Calculated properties

Calculations on TbIrH3 (Cmcm) with r2SCAN meta-GGA yield a formation energy from the elements of -0.7 eV atom⁻¹.

Calculations on NiMgH2 (P4/mmm, tetragonal) with r2SCAN meta-GGA yield a formation energy from the elements of -0.2 eV atom⁻¹.

Calculations on Mo2Ta2C3 (P4/nmm, tetragonal) with r2SCAN meta-GGA yield a formation energy from the elements of -0.4 eV atom⁻¹.

Calculations on CuAlSn2 (C2/m) with r2SCAN meta-GGA yield a formation energy from the elements of 0.0 eV atom⁻¹.

With r2SCAN meta-GGA, we obtain for GaAuCaO4 (C2/c, monoclinic) a formation energy from the elements of -1.8 eV atom⁻¹.

With r2SCAN+U, we obtain for MgNiO2 (Fd-3m) a formation energy from the elements of -2.1 eV atom⁻¹.

With r2SCAN meta-GGA, we obtain for HgBaGe2O6 (P-1, triclinic) (nonmagnetic calculation) a formation energy from the elements of -1.9 eV atom⁻¹.

Calculations on NbTa2LiO8 (Cmmm, orthorhombic) with r2SCAN meta-GGA yield a formation energy from the elements of -2.7 eV atom⁻¹.

With r2SCAN+U, we obtain for CoLaO3 (P-1, triclinic) a formation energy from the elements of -2.5 eV atom⁻¹. In the lab, CoLaO3 (R-3c) shows a formation enthalpy of -1232 kJ/mol (powder, 298.15 K, acid solution calorimetry).

With r2SCAN meta-GGA, we obtain for NbHf2Co2N5 (C2/m, monoclinic) a formation energy from the elements of -1.1 eV atom⁻¹.

Calculations on TiPtEuTe5 (C2/m, monoclinic) with r2SCAN meta-GGA yield a formation energy from the elements of -0.9 eV atom⁻¹.

Calculations on SnCa8O10 (Pmma, orthorhombic) (nonmagnetic calculation) with r2SCAN meta-GGA yield a formation energy from the elements of -3.0 eV atom⁻¹.

With r2SCAN+U, we obtain for ScCoCu2O5 (C2/m, monoclinic) a formation energy from the elements of -1.7 eV atom⁻¹.

Calculations on V3GaO8 (Cm, monoclinic) with r2SCAN+U yield a formation energy from the elements of -2.3 eV atom⁻¹.

With r2SCAN meta-GGA, we obtain for ScY3O6 (R-3, rhombohedral) a formation energy from the elements of -3.9 eV atom⁻¹.

Calculations on K3Cl3O8 (P3m1, trigonal) (nonmagnetic calculation) with r2SCAN meta-GGA yield a formation energy from the elements of -0.9 eV atom⁻¹.

Calculations on WB6 (R-3m, rhombohedral) with r2SCAN meta-GGA yield a formation energy from the elements of 0.0 eV atom⁻¹.

Calculations on BePd2Mn2 (Immm, orthorhombic) with r2SCAN meta-GGA yield a formation energy from the elements of -0.2 eV atom⁻¹.

With r2SCAN+rVV10, we obtain for Te (Pm-3m, cubic) a formation energy from the elements of 0.1 eV atom⁻¹. As measured, Te (amorphous) has a formation enthalpy of 2.7 kcal/mol, or 0.117 eV/atom (298 K, amorphous precipitate).

Calculations on RhNdPbNaO6 (P2_1, monoclinic) with r2SCAN meta-GGA yield a formation energy from the elements of -1.8 eV atom⁻¹.

With r2SCAN+U, we obtain for MoIn2O5 (Immm, orthorhombic) a formation energy from the elements of -1.8 eV atom⁻¹.

Calculations on Ta4Mn3Ba8O24 (P-3m1, trigonal) with r2SCAN+U yield a formation energy from the elements of -3.0 eV atom⁻¹.

Calculations on Mo2Nb3C (P4/nmm, tetragonal) with r2SCAN meta-GGA yield a formation energy from the elements of -0.2 eV atom⁻¹.

Calculations on Al3NTe3 (P1, triclinic) with r2SCAN+rVV10 yield a formation energy from the elements of -0.8 eV atom⁻¹.

Calculations on elpasolite AlNaRb2F6 (Fm-3m, cubic) with r2SCAN meta-GGA yield a formation energy from the elements of -3.5 eV atom⁻¹.

With r2SCAN+rVV10, we obtain for Ga2GeS (I-42d, tetragonal) a formation energy from the elements of -0.4 eV atom⁻¹.

Calculations on ZnBa2As2 (Ibam, orthorhombic) with r2SCAN meta-GGA yield a formation energy from the elements of -1.2 eV atom⁻¹.

With r2SCAN meta-GGA, we obtain for AlMn6Ti4Ge (R-3m, rhombohedral) a formation energy from the elements of -0.2 eV atom⁻¹.

Calculations on ZnPd4Ni3 (P4/mmm, tetragonal) with r2SCAN meta-GGA yield a formation energy from the elements of -0.1 eV atom⁻¹.

Calculations on LiCo4Mn5Al5P5N20 (I-4) with r2SCAN meta-GGA yield a formation energy from the elements of -0.8 eV atom⁻¹.

With r2SCAN+rVV10, we obtain for BiAuKRb (Pnma, orthorhombic) a formation energy from the elements of -0.5 eV atom⁻¹.

With r2SCAN+U, we obtain for MoMgY2O6 (Pmmn, orthorhombic) a formation energy from the elements of -3.1 eV atom⁻¹.